- NiWNb2Mo4 intermetallic (P4/nmm, no. 129), (2+2) SL: PET-OMat-S (machine-learned potential) shear modulus (VRH average) 75.09 GPa, Young's modulus E in the Hill approximation 201.7 GPa
- CoPdNi (P3m1): EAM (force field) shear modulus (VRH average) 55.82 GPa, Young's modulus E in the Hill approximation 150.0 GPa, stiffness matrix element C11 254.6 GPa, stiffness matrix element C12 122.7 GPa, stiffness matrix element C13 104.6 GPa, stiffness matrix element C33 268.9 GPa
- VCrS4 (I-4), 1 + 1 superlattice: MACE-MPA-0 (machine-learned potential) shear modulus (VRH average) 8.83 GPa, Young's modulus E in the Hill approximation 22.62 GPa, frequency of the highest optical mode at Γ in the computed cell 366.1 1/cm
- LaThZn4 intermetallic (Pmma, no. 51), (2+2) SL: MACE-MPA-0 (machine-learned potential) shear modulus (VRH average) 28.57 GPa, Young's modulus E in the Hill approximation 72.52 GPa, polycrystalline Poisson's ratio ν (Hill average) 0.269, longitudinal sound velocity vl (polycrystalline) 3.380 km s⁻¹, polycrystalline shear wave velocity 1.899 km s⁻¹, Debye temperature from elastic wave velocities 224.2 K
- BaSrCl4 (P4/mmm), 1 + 1 superlattice: r2SCAN shear modulus (VRH average) 13.87 GPa, Young's modulus E in the Hill approximation 36.74 GPa, polycrystalline Poisson's ratio ν (Hill average) 0.325, longitudinal sound velocity vl (polycrystalline) 4.022 km s⁻¹, polycrystalline shear wave velocity 2.049 km s⁻¹, Debye temperature from elastic wave velocities 218.2 K
- ZrWSn2Se8 (zirconium tungsten tin selenide) (C2/m, no. 12): PET-OMat-S (machine-learned potential) shear modulus (VRH average) 17.22 GPa, Young's modulus E in the Hill approximation 43.03 GPa, frequency of the highest optical mode at Γ in the computed cell 221.9 1/cm, polycrystalline Poisson's ratio ν (Hill average) 0.249, longitudinal sound velocity vl (polycrystalline) 2.991 km s⁻¹, polycrystalline shear wave velocity 1.729 km s⁻¹
- TaCrP2 (Imm2): PET-OMat-S (machine-learned potential) shear modulus (VRH average) 75.44 GPa, Young's modulus E in the Hill approximation 195.3 GPa, frequency of the highest optical mode at Γ in the computed cell 413.1 1/cm, polycrystalline Poisson's ratio ν (Hill average) 0.295, longitudinal sound velocity vl (polycrystalline) 5.518 km s⁻¹, polycrystalline shear wave velocity 2.977 km s⁻¹
- TaNbTiCN2 (Pm, no. 6), (1+1) SL: PET-OMAD-S (machine-learned potential) shear modulus (VRH average) 136.0 GPa, Young's modulus E in the Hill approximation 346.1 GPa, frequency of the highest optical mode at Γ in the computed cell 761.7 1/cm, polycrystalline Poisson's ratio ν (Hill average) 0.273, longitudinal sound velocity vl (polycrystalline) 6.944 km s⁻¹, polycrystalline shear wave velocity 3.884 km s⁻¹
- TiPtSi2 (titanium platinum silicide) (Pmn2_1, no. 31): PET-OMAD-S (machine-learned potential) shear modulus (VRH average) 53.64 GPa, Young's modulus E in the Hill approximation 144.2 GPa, frequency of the highest optical mode at Γ in the computed cell 395.1 1/cm, polycrystalline Poisson's ratio ν (Hill average) 0.344, longitudinal sound velocity vl (polycrystalline) 5.242 km s⁻¹, polycrystalline shear wave velocity 2.555 km s⁻¹
- MgCdZn2O4 (P4/mmm), 1 + 1 superlattice: SevenNet-l3i5 (machine-learned potential) shear modulus (VRH average) 56.77 GPa, Young's modulus E in the Hill approximation 151.4 GPa, stiffness matrix element C11 244.7 GPa, stiffness matrix element C12 104.7 GPa, stiffness matrix element C13 115.3 GPa, stiffness matrix element C33 203.8 GPa
- GaP (gallium phosphide): PBE shear modulus (VRH average) 51.20 GPa, Young's modulus E in the Hill approximation 125.6 GPa, stiffness matrix element C11 125.0 GPa, stiffness matrix element C12 52.34 GPa, stiffness matrix element C44 64.43 GPa, polycrystalline Poisson's ratio ν (Hill average) 0.227; vs expt.: shear modulus 55.3 GPa (isotropic average of measured elastic constants), Young's modulus 140 GPa, C11 141.2 GPa (zincblende, single crystal, 300 K, n-type, 1-8e16 cm-3), C12 62 GPa, C44 70.5 GPa (cubic, single crystal), Poisson's ratio 0.31 (single crystal)
- rock-salt ScN (Fm-3m): PBE shear modulus (VRH average) 155.6 GPa, Young's modulus E in the Hill approximation 370.3 GPa, stiffness matrix element C11 385.6 GPa, stiffness matrix element C12 105.6 GPa, stiffness matrix element C44 167.0 GPa, polycrystalline Poisson's ratio ν (Hill average) 0.190
- HfTiZr2N4 (hafnium titanium zirconium nitride) (Pmm2, no. 25), (1+1) SL: MACE-MPA-0 (machine-learned potential) shear modulus (VRH average) 148.3 GPa, Young's modulus E in the Hill approximation 370.9 GPa, polycrystalline Poisson's ratio ν (Hill average) 0.250, longitudinal sound velocity vl (polycrystalline) 7.257 km s⁻¹, polycrystalline shear wave velocity 4.189 km s⁻¹, Debye temperature from elastic wave velocities 615.0 K
- AlAs (aluminum arsenide): PBE+D3(BJ) shear modulus (VRH average) 40.19 GPa, Young's modulus E in the Hill approximation 101.9 GPa, stiffness matrix element C11 109.1 GPa, stiffness matrix element C12 55.26 GPa, stiffness matrix element C44 52.61 GPa, polycrystalline Poisson's ratio ν (Hill average) 0.268; vs expt.: shear modulus 44 GPa, Young's modulus 116 GPa, C11 119.9 GPa (zincblende), C12 57.5 GPa (zincblende), C44 57 GPa (zincblende, 298 K), Poisson's ratio 0.3 (zincblende)
- α-BeBr2: PBE+D3(BJ) shear modulus (VRH average) 6.82 GPa, Young's modulus E in the Hill approximation 16.86 GPa, polycrystalline Poisson's ratio ν (Hill average) 0.237